[DFT-r2SCAN] CrGeOS (space group Cm): Curie Weiss temperature = -296 K
[DFT-HSE06] TlErS2 (space group R-3m) (remark: 4f levels left out): calculated least direct gap = 3.25 eV, calculated band gap with spin-orbit coupling = 1.80 eV, calculated least direct gap with spin-orbit coupling = 3.13 eV
[DFT-r2SCAN] Sr2Rh3PdAs4 (space group P-4m2): states at the Fermi level per eV per atom of its element (Sr 4d) = 0.34, states at the Fermi level per eV per atom of its element (Rh 4d) = 0.79, states at the Fermi level per eV per atom of its element (Pd 4d) = 0.45, states at the Fermi level per eV per atom of its element (As 4s) = 0.054, states at the Fermi level per eV per atom of its element (As 4p) = 0.43
[DFT-r2SCAN] SrPdGa2 (space group R-3m): nearest neighbours (Pd–Ga) = 2.57 Å, nearest neighbours (Sr–Ga) = 3.31 Å
[r2SCAN+U] KGaUCl6 (space group P-31c): electrons per atom (filled shells, K 3p) = 6.0, band centre from the valence band top (filled shells, K 3p) = -12.72 eV, electrons per atom (filled shells, Ga 4s) = 2.0, band centre from the valence band top (filled shells, Ga 4s) = -2.58 eV, electrons per atom (filled shells, Ga 4p) = 0.8, electrons per atom (filled shells, U 6d) = 2.1
[r2SCAN+rVV10] TlCaBrCl2 (space group Cmcm): band centre from the valence band top (filled shells, Cl 3p) = -1.73 eV
[DFT-r2SCAN] Ca3Pd6Sn2 (space group Im-3m): states at Fermi level with spin-orbit coupling = 0.55 per eV per atom
[r2SCAN+U] Cs2TlMoF6 (space group Fm-3m): volume = 20.9 Å³/atom; vs measured: volume 20.72 Å³/atom (diffraction)
[DFT-HSE06] FrAmCl6 (space group R-3m): calculated band gap = 1.38 eV
[r2SCAN+rVV10] Sr2CaAgN (space group P4/mmm): colour CIELAB (L*) = 55, colour CIELAB (a*) = -1, colour CIELAB (b*) = -14, colour CIELAB (C*) = 14
[r2SCAN+rVV10] Cs2SrEuSb2 (space group P-4m2): field gradient Vzz (Cs) = -0.57 ×10²¹ V/m², field gradient's asymmetry (Cs) = 0.52, quadrupole coupling size (Cs) = 0.047 MHz, highest NQR line (Cs) = 0.010 MHz, field gradient Vzz (Sr) = 3.32 ×10²¹ V/m², field gradient's asymmetry (Sr) = 0.00
[r2SCAN+rVV10] CsRbS (space group P4/nmm): nearest neighbours (Rb–S) = 3.35 Å, nearest neighbours (Cs–S) = 3.48 Å